Computed values

* LaOs2 (P63/mmc): BLYP unit cell dimension a 5.456 angstrom, c-axis length 9.513 angstrom [experiment: a = 5.419, c = 9.083 Å (MgZn2 type (C14))]
* CsB3O5 (P212121), on the r2SCAN structure: DD-r2SCANH with spin-orbit coupling computed minimum direct band gap 9.72 eV [experiment: optical gap = 7.42 eV (absorption edge)]
* A15 trimolybdenum silicide: optB88-vdW unit cell dimension a 4.913 angstrom [experiment: a = 4.892 Å (A15)]
* Sb2O3 (Fd-3m): r2SCAN0 E_f -1.4 eV/atom [experiment: formation enthalpy = -708.8 kJ/mol (cubic, 298 K)]
* cubic thorium dioxide: HSEsol incompressibility 215 GPa [experiment: bulk modulus = 193 GPa (fluorite, single crystal, from stiffness constants)]
* Ba2B6O9(OH)4 (P21): r²SCAN unit cell dimension a 6.835 angstrom, lattice parameter b 8.720 angstrom, c-axis length 8.478 angstrom
* rock salt barium oxide (#225): PBE volume per atom 22 Å³/atom
* lithium copper vanadate (#74): HSE06 εs 14 [experiment: static permittivity = 7.4 (single crystal, along a, 2 K, linear background of quasi-static polarisation loops)]
* periclase (magnesium oxide): PBE rigidity modulus μ of the isotropic aggregate 117 GPa, polycrystalline Young's modulus E 279 GPa, isotropic transverse contraction ratio 0.189, elastic modulus C11 268 GPa, elastic modulus C12 90.2 GPa, elastic modulus C13 90.2 GPa [experiment: shear modulus = 130 GPa (periclase, 298 K), Young's modulus = 320 GPa (cubic), Poisson's ratio = 0.18 (cubic), C11 = 286 GPa (single crystal, 293 K, ultrasonic), C12 = 95.36 GPa (single crystal, 298 K)]
* wakefieldite (cerium vanadate): HSE06 computed band gap 2.2 eV [experiment: band gap = 1.8 eV (powder, diffuse reflectance)]
* linnaeite (tricobalt tetrasulfide): optB88-vdW (remark: in its own antiferromagnetic order) magnetization M 0.0 μB per atom
* 211 MAX phase vanadium aluminum carbide: optB86b-vdW vL 8.52 km s⁻¹, transverse speed of sound 5.23 km s⁻¹, Debye temperature 753 K [experiment: longitudinal speed of sound = 7.989 km/s (polycrystal, ultrasonic speeds of sound), transverse speed of sound = 4.913 km/s (polycrystal, ultrasonic speeds of sound), Debye temperature = 681 K (211 MAX phase, calorimetric)]
* chromium germanium carbide MAX phase (#194): HSE06 (remark: in its own antiferromagnetic order) magnetization M 0.0 μB per atom
* NaCl-type thorium monosulfide: vdW-DF3-opt2 E_f -2.0 eV/atom [experiment: formation enthalpy = -94.5 kcal/mol (single crystal, 298 K)]
* Ga4SnS7 (gallium tin sulfide) (#7): PBE E_f -0.7 eV/atom
* NdB6 (Pm-3m): LDA elastic modulus C33 500 GPa, elastic modulus C44 72.4 GPa, elastic modulus C66 72.4 GPa [experiment: C44 = 59 GPa (single crystal, 200 K, ultrasonic)]